We ran r2SCAN+D3(BJ) on MoSTe (R3m) and found that its lattice constant a is 3.351 Å, its lattice constant c is 19.65 Å, its density is 6.663 g/cm³, its mean distance to the nearest neighbour is 2.519 Å and its mean spacing of the layers is 6.549 Å. We ran DFT-PBEsol on a S_C center in TaTiC2 (R-3m) (12.5% S doping) and found that its lattice constant a is 3.152 Å, its lattice constant c is 15.40 Å, its mean distance from the doped site to its 6 nearest neighbours is 2.376 Å and its change in volume per atom is 5.549 %. We ran DFT (r2SCAN) on Nb substituting for Hf in HfWCN (P3m1) (1 in 9) and found that its lattice constant a is 2.981 Å, its lattice constant c is 5.783 Å, its mean distance from the doped site to its 6 nearest neighbours is 2.305 Å and its change in volume per atom is -0.422 %. We ran DFT-PBE on Zn2CdMg2O5 (Cm) and found that its lattice constant a is 5.752 Å, its lattice constant b is 3.321 Å and its lattice constant c is 13.91 Å. We ran DFT (r2SCAN) on H4CoO2Cl2 (C2/m) and found that its lattice constant a is 7.403 Å, its lattice constant b is 8.380 Å, its lattice constant c is 3.522 Å and its β of the conventional cell is 99.10 °. As measured, H4CoO2Cl2 (C2/m) has a = 7.28, b = 8.552, c = 3.573 Å (298 K, X-ray powder diffraction, on the paper's own axes). We ran DFT-PBEsol on K3Ta2NbO9 (P4/mmm) and found that its lattice constant a is 3.989 Å and its lattice constant c is 11.97 Å. We ran DFT (r2SCAN) on Si substituting for Bi in YPtBi (F-43m) (1 in 8) and found that its lattice constant a is 6.667 Å, its mean distance from the doped site to its 4 nearest neighbours is 2.697 Å and its change in volume per atom is -1.711 %. When a Si_B center in dolomite-type MgB2SnO6 (25% Si doping) is calculated with DFT (r2SCAN), the lattice constant a is 4.836 Å, the lattice constant c is 15.26 Å, the mean distance from the doped site to its 3 nearest neighbours is 1.569 Å and the change in volume per atom is 7.570 %. We ran DFT (r2SCAN) on B substituting for Ge in chalcopyrite CdGeAs2 (I-42d) (1 in 8) and found that its lattice constant a is 5.946 Å, its lattice constant c is 11.06 Å, its mean distance from the doped site to its 4 nearest neighbours is 2.122 Å and its change in volume per atom is -3.189 %. When As substituting for Ge in Ge (Ia-3) (1 in 32) is calculated with DFT (r2SCAN), the lattice constant a is 6.978 Å, the mean distance from the doped site to its 4 nearest neighbours is 2.533 Å and the change in volume per atom is 0.563 %. When In substituting for Zn in Mg5Zn2O7 (C2/m) (1 in 6) is calculated with DFT (r2SCAN), the lattice constant a is 9.562 Å, the lattice constant b is 4.255 Å, the lattice constant c is 6.751 Å, the mean distance from the doped site to its 6 nearest neighbours is 2.212 Å and the change in volume per atom is 3.175 %. We ran DFT (LDA) on a Si_N center (next to 1 Ga and 3 In) in ordered In0.5Ga0.5N (P3m1) (+0.75% biaxial strain in the (0001) plane (indexed on the ordered cell), 1 in 18) and found that its lattice constant a is 3.349 Å, its lattice constant c is 5.566 Å, its mean distance from the doped site to its 4 nearest neighbours is 2.340 Å and its change in volume per atom is 2.717 %. When hexagonal hafnium diboride is calculated with DFT-PBEsol, the lattice constant a is 3.127 Å, the lattice constant c is 3.449 Å, the density is 11.38 g/cm³, the mean distance to the nearest neighbour is 2.036 Å and the mean distance from Hf to its 12 nearest neighbours is 2.496 Å. In the lab, it shows a = 3.14, c = 3.47 Å (C32) and a density of 11.19 g/cm³. When Mn substituting for Ni in C15 CaNi2 (Fd-3m) (25% Mn) is calculated with DFT-PBEsol, the lattice constant a is 7.217 Å, the mean distance from the doped site to its 6 nearest neighbours is 2.499 Å and the change in volume per atom is 5.945 %. When O'3-sodium nickel oxide (C2/m) is calculated with DFT-PBEsol, the lattice constant a is 5.341 Å, the lattice constant b is 2.839 Å, the lattice constant c is 5.516 Å, the density is 4.823 g/cm³, the mean distance to the nearest neighbour is 2.004 Å and the β of the conventional cell is 110.6 °. Measurements on it find a = 5.321, b = 2.844, c = 5.582 Å (powder diffraction, on the paper's own axes) and a density of 4.72 g/cm³ (monoclinic low-temperature form). When PdPtSi2 (Pmn2_1) (with +1.6% equibiaxial strain parallel to (001) in the ordered crystal's frame) is calculated with DFT (LDA), the lattice constant a is 3.584 Å, the lattice constant b is 5.630 Å and the lattice constant c is 5.863 Å. We ran DFT-PBE on an Al_Ni center (site 1 of 2) in Ni3CoSi8 (P4/mmm) (1/12 substitution) and found that its lattice constant a is 3.808 Å, its lattice constant c is 11.18 Å, its mean distance from the doped site to its 8 nearest neighbours is 2.521 Å and its change in volume per atom is 2.323 %. When NiCu2 (Immm) is calculated with DFT-PBEsol, the lattice constant a is 2.492 Å, the lattice constant b is 3.540 Å, the lattice constant c is 7.497 Å, the density is 9.327 g/cm³, the mean distance to the nearest neighbour is 2.485 Å and the shortest distance between two atoms is 2.481 Å. We ran DFT-PBE on a Ge_Sn center in vacancy-ordered double perovskite cesium tin(IV) iodide (1/4 substitution) and found that its lattice constant a is 12.00 Å, its mean distance from the doped site to its 6 nearest neighbours is 2.793 Å and its change in volume per atom is -1.151 %. We ran DFT-PBEsol on zinc-blende tin carbide and found that its lattice constant a is 5.033 Å, its density is 6.812 g/cm³, its mean distance to the nearest neighbour is 2.179 Å and its mean distance from Sn to its 4 nearest neighbours is 2.179 Å. When a Cd_Ca center in CaGe2 (calcium digermanide) (P-3m1) (1/9 substitution) is calculated with DFT-PBE, the lattice constant a is 4.025 Å, the lattice constant c is 5.067 Å, the mean distance from the doped site to its 6 nearest neighbours is 3.067 Å and the change in volume per atom is -0.338 %. When an In_W center in ordered W0.5Mo0.5S2 (P-6m2) (1/4 substitution) is calculated with PBE+D3(BJ), the lattice constant a is 3.225 Å, the lattice constant c is 11.96 Å, the mean distance from the doped site to its 6 nearest neighbours is 2.540 Å and the change in volume per atom is 3.509 %. When ordered In0.5Ga0.5P (Cm) is calculated with DFT-PBEsol, the lattice constant a is 6.915 Å, the lattice constant b is 12.02 Å, the lattice constant c is 6.902 Å and the β of the conventional cell is 109.1 °. When Rh substituting for Ru (next to 3 Ge, 6 Ru and 4 Si) in Ru2GeSi (P21) (1 in 16) is calculated with DFT-PBE, the lattice constant a is 4.805 Å, the lattice constant b is 4.818 Å, the lattice constant c is 4.830 Å, the mean distance from the doped site to its 13 nearest neighbours is 2.759 Å and the change in volume per atom is 0.098 %. We ran r2SCAN+rVV10 on ordered GeSe0.5Te0.5 (P2_1/m) and found that its lattice constant a is 9.170 Å, its lattice constant b is 3.981 Å, its lattice constant c is 12.30 Å, its density is 5.603 g/cm³, its mean distance to the nearest neighbour is 2.629 Å and its β of the conventional cell is 111.7 °. When β-bismuth arsenate is calculated with DFT-PBEsol, the lattice constant a is 5.107 Å and the lattice constant c is 11.65 Å. Experiment gives it a = 5.08, c = 11.7 Å (tetragonal). When Pb2CdHg2Ni (R-3m) is calculated with DFT-PBEsol, the lattice constant a is 4.630 Å, the lattice constant c is 23.32 Å, the density is 11.35 g/cm³, the mean distance to the nearest neighbour is 2.694 Å and the shortest distance between two atoms is 2.573 Å. We ran DFT-PBEsol on TiZr2HfO8 (C222) and found that its lattice constant a is 5.557 Å, its lattice constant b is 10.39 Å, its lattice constant c is 5.563 Å, its density is 5.552 g/cm³, its mean distance to the nearest neighbour is 2.005 Å and its mean distance from O to its 3 nearest neighbours is 2.053 Å. We ran DFT-PBEsol on a Sb_S center (site 2 of 4) in Zn4MgS4Se (Cm) (1/12 substitution) and found that its lattice constant a is 6.702 Å, its lattice constant b is 3.870 Å, its lattice constant c is 16.32 Å, its mean distance from the doped site to its 4 nearest neighbours is 2.629 Å and its change in volume per atom is 2.553 %. We ran DFT (r2SCAN) on HfSnS2Se2 (C2) and found that its lattice constant a is 8.386 Å, its lattice constant b is 10.56 Å, its lattice constant c is 5.892 Å, its density is 4.627 g/cm³, its mean distance to the nearest neighbour is 2.439 Å and its mean distance from S to its 2 nearest neighbours is 2.404 Å. When TaTiO4 (Cmmm) is calculated with DFT-PBE, the lattice constant a is 6.678 Å, the lattice constant b is 6.814 Å, the lattice constant c is 3.022 Å, the density is 7.072 g/cm³, the mean distance to the nearest neighbour is 2.018 Å and the mean distance from Ta to its 6 nearest neighbours is 2.025 Å. We ran PBE+D3(BJ) on I substituting for Te (site 2 of 3) in Bi2Te2Se (P2/m) (12.5% I) and found that its lattice constant a is 7.579 Å, its lattice constant b is 4.332 Å, its lattice constant c is 10.12 Å, its mean distance from the doped site to its 6 nearest neighbours is 3.331 Å and its change in volume per atom is 1.486 %.